DFT results

* thallium(I) oxide (R-3m, no. 166), +0.75% uniaxial strain along [11-20]: LDA V/N 22 Å3/atom [observed: unstrained Tl2O (R-3m): volume 22.51 Å³/atom (diffraction)]
* TiVO3 (R3c): PBE+U V/N 11 Å3/atom
* ordered Mg0.4Cd0.2Hg0.4Te (C222, no. 21): HSE06 V/N 35 Å3/atom
* Sr3WSe6 (C2/m): PET-MAD-S 1.6 (machine-learned potential) V/N 29 Å3/atom
* ordered Ag2CdSi0.5Ge0.5S4 (Pm, no. 6), -1% biaxial strain in the (001) plane: PBEsol V/N 22 Å3/atom
* NiAl4 (I4/m, no. 87), +1.2% biaxial strain in the (001) plane: PBEsol V/N 14 Å3/atom
* tungsten (Im-3m, no. 229), -1% uniaxial strain along [110]: PBEsol V/N 16 Å3/atom [observed: unstrained W (Im-3m): volume 15.85 Å³/atom (298 K, diffraction)]
* VPt3 (Pm-3m, no. 221): MACE-MPA-0 (machine-learned potential) V/N 15 Å3/atom [observed: volume 14.59 Å³/atom (diffraction)]
* Ge4Si5C3 (P3m1, no. 156), +1.6% biaxial strain in the (0001) plane: GFN1-xTB (tight binding) V/N 18 Å3/atom
* ordered Mg0.5Zn0.5Se0.75Te0.25 (C2, no. 5): PET-OMAD-S (machine-learned potential) V/N 26 Å3/atom
* NiAgCu6 (Pmm2, no. 25), -1% biaxial strain in the (010) plane: HSE06 V/N 12 Å3/atom
* Ru5CoAl6 (Cmmm, no. 65): r2SCAN V/N 13 Å3/atom
* SnPtO4 (I41md): PBEsol V/N 12 Å3/atom
* RuW3Ni2Co2Al8 (Fmmm): r2SCAN V/N 13 Å3/atom
* Co4Pd5PtNi2 (P1, no. 1), P1 order with 25% unlike pairs: PET-OMat-S (machine-learned potential) V/N 13 Å3/atom
* BaSiSe3 (C2/m, no. 12): PBEsol V/N 28 Å3/atom
* Zr3O (P6_322, no. 182), at 20 GPa: PET-MAD-S 1.6 (machine-learned potential) V/N 16 Å3/atom [observed: Zr3O (R-3c) at ambient pressure: volume 17.83 Å³/atom (diffraction)]
* ordered InP0.2As0.6Sb0.2 (Imm2, no. 44): MS-PBEl V/N 30 Å3/atom
* Hf2TiSi2 (C2/m, no. 12): PET-OMat-S (machine-learned potential) V/N 18 Å3/atom
* Mn3Fe3PtCo (P4mm, no. 99), +1.5% biaxial strain in the (001) plane: SevenNet-l3i5 (machine-learned potential) V/N 12 Å3/atom
* Ca2AuCu4As3 (P-4m2), -1.2% biaxial strain in the (001) plane: PBEsol V/N 17 Å3/atom
* C4H16Cl4FeN2 (P2_1/c, no. 14): r²SCAN+D3(BJ) V/N 11 Å3/atom [observed: volume 11.92 Å³/atom (173 K, diffraction)]
* AuBi (P6_3/mmc, no. 194): r²SCAN+SOC V/N 26 Å3/atom
* Bi2OS2 (P4/nmm, no. 129): PET-MAD-S 1.6+D3(BJ) (machine-learned potential) V/N 22 Å3/atom
* Y2Ga2Se (R-3m), -1.5% biaxial strain in the (0001) plane: PBEsol V/N 21 Å3/atom
* FePdS2 (P-6m2), at 8 GPa: r2SCAN (remark: doubtful) V/N 15 Å3/atom
* W2TiS5Te (Cm, no. 8): HSE06+D3 V/N 20 Å3/atom
* Cr4Al11 (P-1), at 12 GPa: SOGGA (remark: doubtful: the cells may differ in a second way, such as a distortion that only some of them made, so their differences needn't come from the stated change) V/N 13 Å3/atom
* GeSeTe (P2_1/m, no. 11): rev-vdW-DF2 V/N 27 Å3/atom
* PbSi7C3Ge5 (R3m), at 8 GPa: PET-MAD-S 1.6 (machine-learned potential) V/N 17 Å3/atom
* PbCdF4 (P4/mmm), at 15 GPa: r2SCAN V/N 13 Å3/atom
* ordered Rb1.5K0.5MgPb (Pm, no. 6): PET-OMAD-S (machine-learned potential) V/N 42 Å3/atom